Computed values

Q: What does DFT-r2SCAN give for Ni14MoV (P4/mmm, #123)?
A: The largest spin moment within a sphere is 0.79 μB.

Q: What does r2SCAN+U give for BaFe2P4O14 (P-1, #2)?
A: The largest spin moment within a sphere is 4.06 μB.

Q: What does r2SCAN+U give for NiSO4·H2O (C2/c)?
A: The largest spin moment within a sphere is 1.73 μB and the best other order less best altermagnet is -1.5 meV per magnetic atom.

When MnLiAs (P4/nmm) is measured, the ordered moment is 3.72 μB (for Mn, at 1.6 K, by neutron diffraction, on a powder).
Task: estimate the DFT-r2SCAN result for MnLiAs (P4/nmm, #129).
Answer: largest spin moment within a sphere 4.03 μB

Task: estimate the r2SCAN+U result for MgMn6P6O24 (P1, #1).
Answer: largest spin moment within a sphere 4.09 μB

Task: estimate the DFT-r2SCAN result for CuPdMn2N (P4/mmm, #123).
Answer: largest spin moment within a sphere 3.29 μB and best other order less best altermagnet -13 meV per magnetic atom

Task: estimate the DFT-r2SCAN result for Al3MnLa3Ge2 (P-62m, #189).
Answer: largest spin moment within a sphere 3.62 μB

Q: What does r2SCAN+rVV10 give for TcTlLiBr6 (P-31c, #163)?
A: The largest spin moment within a sphere is 2.17 μB.